* BaSrCaMoO6 [F-43m]: hybrid DFT (HSE06) calculated smallest valence-to-conduction band separation at the same k-point 3.50 eV, calculated SOC-corrected band gap 3.43 eV
* AgCrP2Se6 [C2/c]: r2SCAN+rVV10 (remark: the magnetic order is undecided) magnetic moment per atom 0.00 μB per atom
* Ho10AsTe11 [P-1], without spin polarization: r2SCAN+rVV10 ΔE_f -1.65 eV atom⁻¹
* CdBeS2 [Pna21]: DFT (r2SCAN) ΔE_f -0.99 eV atom⁻¹
* CuCd24Be7Se32 [P-43m]: r2SCAN+rVV10 volumetric mass density 5.50 g/cc, energy above the lowest-energy combination of other phases 44 meV/atom, E_coh 3.04 eV atom⁻¹
* MgIn2GeN4 [Pmn21]: DFT (r2SCAN) bulk elastic modulus 149 GPa
* Zn2TeSe [P-4m2], Sb on Te's site: the study of a defect (r2SCAN+rVV10, against HSE06's band edges, with one trapped carrier's self-interaction removed) defect formation enthalpy at mid-gap E_F under the growth conditions most favourable to the defect 0.56 eV
* FeVMoO7 [P-1]: r2SCAN+U maximum atomic magnetic moment μ_max 4.01 Bohr magnetons, μ_0M_s 0.00 T, energy by which FM order is favored over the best competing order -5 meV per magnetic atom; vs measured: ordered moment = 4 μB (for Fe, at 4 K, by neutron diffraction)
* Sc3PbS [Cmcm]: DFT (r2SCAN) magnetic moment per atom 0.00 μB per atom
* (11-21) Mn3N surface [P6322]: RPBE RPBE-calculated hydrogen adsorption energy ΔE_H* -0.63 eV, E_ads of OH (RPBE) -0.90 eV, RPBE ΔΔE_ads (H − OH) 0.27 eV
* Sr4Al6O13 [I-43m]: r2SCAN+U ΔSCF, scaled to measurement estimated position of the lowest-energy 4f–5d absorption of trivalent cerium 3.76 eV
* Ga2SiTe [I-42d]: QSGW with the vertex quasiparticle band gap from QSGW including vertex corrections 1.61 eV, vertex-corrected QSGW direct band gap 1.73 eV
* Cd2Sn2Sb3P [C2]: r2SCAN+rVV10 ΔE_f -0.07 eV atom⁻¹
* (111) L12 Pt3In surface, slab: large: DFT (r2SCAN) DFT-r2SCAN adsorption energy of atomic hydrogen -0.66 eV, DFT-r2SCAN adsorption energy of atomic sulfur -1.48 eV, hydrogen adsorption energy minus sulfur adsorption energy with the r2SCAN meta-GGA functional 0.82 eV
* KYTe2 [R-3m]: r2SCAN+rVV10 ΔE_f -1.67 eV atom⁻¹
* Ca2HgZnS4 [I-42m]: DFT (r2SCAN) atomic volume 26.5 Å³/atom
* YSc2O4 [Cmcm]: DFT (r2SCAN) γ (most stable face and termination) 1.18 J/m2, Φ (lowest-energy face, lowest-energy termination) 2.65 eV
* ScFeAl [Cmcm]: DFT (r2SCAN) (remark: 35% if the elements aren't told apart) Wulff area ratio A_{hkl}/A_total for the dominant form 22 %
* (3-2-12) Sc2Zr5O13 surface [R3]: DFT (r2SCAN) E_surf 1.06 J/m2
* MnVO4 [Cmcm]: r2SCAN+U ΔE_f -2.18 eV atom⁻¹
* Y2Te3 [Fddd]: DFT (r2SCAN) bulk elastic modulus 33 GPa
* Mg2Ir5SiB2 [P4/mbm]: DFT (r2SCAN) ΔE_f -0.65 eV atom⁻¹
* Ta5Ge3 [I4/mcm]: DFT (r2SCAN) atomic volume 16.5 Å³/atom
* (110) Ta3NbV4O20 surface [Pm]: DFT (r2SCAN) E_surf 0.77 J/m2
* SrCu2Sb2 [P4/nmm]: DFT (r2SCAN) magnetic moment per atom 0.00 μB per atom
* (001) BiPd2O4 surface [P-1]: DFT (r2SCAN) electron work function 4.42 eV
* TbPtAs [P63/mmc]: DFT (r2SCAN) volumetric mass density 11.74 g/cc, energy above the lowest-energy combination of other phases -34 meV/atom, DOS(E_F) 0.23 per eV per atom
* Sc2Ir5GaB2 [P4/mbm], (110) surface: DFT (r2SCAN) E_surf 2.26 J/m2
* defect chalcopyrite mercury thiogallate [I-4]: r2SCAN+rVV10 volumetric mass density 4.96 g/cc, energy above the lowest-energy combination of other phases -26 meV/atom, E_coh 3.39 eV atom⁻¹; vs measured: density = 5 g/cm³ (defect chalcopyrite)
* La4Ga6O15 [Ima2]: hybrid DFT (HSE06) N_v*K* (electrons, HSE06) 1, HSE06 electron effective mass along the lightest direction 0.37 m_e, m_e* (HSE06, heaviest direction) 0.41 m_e, minimum same-k energy spacing from the lowest conduction band to the next near the conduction band minimum in HSE06 1.44 eV, assured electron complexity factor (HSE06) 1, assured electron DOS mass m_de calculated with the HSE06 hybrid functional 0.38 m_e
* Ni4Ga3Ge [R3]: DFT (PBEsol) intrinsic (phonon-limited) resistivity along the easy transport direction at room temperature 11.83 μΩ cm, ratio of the resistivity along the least conductive direction to that along the most conductive 1.13, phonon-limited electrical resistivity at 77 K from the Ziman formula 1.93 μΩ cm, phonon-limited (1/ρ)(dρ/dT) at room temperature 0.364 % per K, Drude transport lifetime τ_tr at room temperature 22.6 fs, Drude plasma frequency ω_p from PBEsol 4.11 eV
* Cu7As [P-6m2], (0001) surface, sites: 2: the study of adsorption in the RPA (on RPBE's orbitals and structures) ΔE_RPA(top − best non-top site) for CO -0.07 eV